According to r2SCAN, RhCuZn₄ intermetallic (#12) has an average volume per atom of 13.2 Å³ per atom.

At the PBEsol level, Na2SrMnP2O8 (P-3m1) shows an average volume per atom of 12.1 Å³ per atom.

According to PET-OMAD-S (machine-learned potential), the strontium vanadium platinum oxide Sr₂VPtO₆ (#225) has an average volume per atom of 11.8 Å³ per atom.

At the r2SCAN level, the calcium iron nickel silicide CaFeNiSi₂ (#119) shows an average volume per atom of 15.0 Å³ per atom.

According to r2SCAN, Hf3TaAl2C2 (P-3m1) (P-3m1 order with 17% unlike pairs) has an average volume per atom of 15.8 Å³ per atom.

According to GFN1-xTB (tight binding), As1 In2 P1 (#6) (+1.6% (001) biaxial strain) has an average volume per atom of 27.7 Å³ per atom.

At the HSE06 level, the lead molybdenum oxide Pb₃MoO₆ (#12) shows an average volume per atom of 15.5 Å³ per atom.

According to EAM (force field), Ta3PdPt2 (P4/mmm) (remark: doubtful: it relaxed to a cell whose proportions differ from the given one's by over 8%) has an average volume per atom of 16.6 Å³ per atom.

According to PBEsol, tetragonal ZnV₂O₄ (+1% (001) biaxial strain) has an average volume per atom of 10.3 Å³ per atom. Experimentally, unstrained ZnV2O4 (Fd-3m) has a volume of 10.62 Å³/atom (diffraction).

According to OFR2, the hafnium tantalum tungsten carbide HfTaW₂C₄ (#12) has an average volume per atom of 11.0 Å³ per atom.

According to MACE-MPA-0 (machine-learned potential), Cr6CoRh (P-4m2) has an average volume per atom of 12.0 Å³ per atom.

According to rev-vdW-DF2, Cl2 O2 Se1 (#43) (at a pressure of 8 GPa) has an average volume per atom of 16.7 Å³ per atom.

According to rVV10, S2 Se2 Ti1 W1 (#164) has an average volume per atom of 20.6 Å³ per atom.

According to MEAM (force field), L12 PtCo₃ (-1.6% (110) biaxial strain) has an average volume per atom of 12.4 Å³ per atom.

At the PBEsol level, As1 Bi2 Ga3 (#123) shows an average volume per atom of 22.4 Å³ per atom.

According to PET-MAD-S 1.6 (machine-learned potential), HfTa3Si2Ge2 (Pm) has an average volume per atom of 16.1 Å³ per atom.

At the SG4 level, δ-WN (P-6m2) shows an average volume per atom of 10.1 Å³ per atom. Experiment gives it a volume of 10.23 Å³/atom (diffraction).

According to r2SCAN, PtAgIr₆ intermetallic (#123) has an average volume per atom of 14.6 Å³ per atom.

At the r2SCAN level, La₃Au₃Bi₄ intermetallic (#220) (at a pressure of 0.5 GPa) shows an average volume per atom of 27.9 Å³ per atom.

According to HSE06+D3, HfTiSnS6 (R-3) (R-3 order with 0% unlike pairs) has an average volume per atom of 22.1 Å³ per atom.

At the HSE06+D3 level, the zirconium platinum sulfide ZrPtS₄ (#10) (+0.5% [001] uniaxial strain) shows an average volume per atom of 21.0 Å³ per atom.

At the PET-OMat-S (machine-learned potential) level, YAgCuZn intermetallic (#216) shows an average volume per atom of 18.5 Å³ per atom.

At the PBEsol level, PdNi₂ intermetallic (#164) (-0.75% (0001) biaxial strain) shows an average volume per atom of 11.9 Å³ per atom.

At the PET-MAD-S 1.6 (machine-learned potential) level, F2 I1 Na1 Sn1 (#11) shows an average volume per atom of 23.2 Å³ per atom.

At the rev-vdW-DF2 level, Cl2 F1 La1 (#160) (at a pressure of 4 GPa) shows an average volume per atom of 21.3 Å³ per atom.

According to PBEsol, the cadmium zinc selenide CdZnSe₂ (#156) (-2.4% (0001) biaxial strain) has an average volume per atom of 24.5 Å³ per atom.

According to SevenNet-l3i5 (machine-learned potential), SrAuGa intermetallic (#62) has an average volume per atom of 24.5 Å³ per atom.

At the PBEsol level, Sr2CuO3 (Immm) (-1.5% biaxial strain in the (100) plane) shows an average volume per atom of 14.0 Å³ per atom. In the lab, unstrained Sr2CuO3 (Immm) shows a volume of 14.54 Å³/atom (diffraction).

According to PBEsol, Sc4AlSeS2 (P2/m) has an average volume per atom of 18.7 Å³ per atom.

At the SevenNet-0 (machine-learned potential) level, Ni5 Pd1 Se2 Te6 (#160) (+1% (0001) biaxial strain) shows an average volume per atom of 21.6 Å³ per atom.

According to PBEsol, the barium copper antimonide Ba₃Cu₄Sb₄ (#12) (at a pressure of 2 GPa) has an average volume per atom of 24.8 Å³ per atom.

At the PET-OMat-S (machine-learned potential) level, Al5 As4 B2 Sb3 (#160) shows an average volume per atom of 23.3 Å³ per atom.